Calculated properties

rock-salt TbN by AM05 → volume 14.6 Å^3/atom [experiment: volume = 15.01 Å³/atom (diffraction)]
SnF4 in I4/mmm by LAK → volume 12.8 Å^3/atom [experiment: volume = 13.01 Å³/atom (diffraction)]
rutile MgF2 in P42/mnm by HSE06+D3 → volume 10.7 Å^3/atom [experiment: volume = 10.73 Å³/atom (diffraction)]
CaCl2-type CaBr₂ in Pnnm by BLYP → volume 36.1 Å^3/atom [experiment: volume = 32.74 Å³/atom (diffraction)]
rock-salt LaTe in Fm3̄m by r2SCAN → volume 34.2 Å^3/atom [experiment: volume = 33.32 Å³/atom (diffraction)]
rock-salt CaTe in Fm-3m by PBE0 → volume 32.5 Å^3/atom [experiment: volume = 31.93 Å³/atom (diffraction)]
Ruddlesden-Popper TiSr₂O₄ in I4/mmm by MS2 → volume 13.6 Å^3/atom [experiment: volume = 13.58 Å³/atom (diffraction)]
body-centered orthorhombic BeH₂ by r2SCANh → volume 7.8 Å^3/atom [experiment: volume = 8.09 Å³/atom (diffraction)]
SnCdTl₂Se₄ in I4̄2m by HSE06 → volume 29.2 Å^3/atom
AgGaTe2 in I-42d by rev-vdW-DF2 → volume 30.9 Å^3/atom [experiment: volume = 29.51 Å³/atom (diffraction)]
L12 CrPt3 in Pm-3m by PET-OMATPES (a learned potential that was trained on r2SCAN), at its own relaxed structure and not DFT's → volume 14.8 Å^3/atom [experiment: volume = 14.52 Å³/atom (diffraction)]
CrK₂O₄ in Pnma by HSE06+D3 → volume 16.0 Å^3/atom [experiment: volume = 16.84 Å³/atom (diffraction)]
IrSe₂ in Pnma by vdW-DF-cx → volume 19.6 Å^3/atom [experiment: volume = 19.35 Å³/atom (diffraction)]
OsSb2 in Pnnm by optB86b-vdW → volume 21.8 Å^3/atom [experiment: volume = 21.24 Å³/atom (298 K, diffraction)]
Ta₂Mn₃O₈ in I4₁/a by revPBE → volume 12.7 Å^3/atom [experiment: volume = 11.81 Å³/atom (100 K, diffraction)]
tetragonal LaOCl by r2SCAN+D3 → volume 19.4 Å^3/atom [experiment: volume = 19.47 Å³/atom (293 K, diffraction)]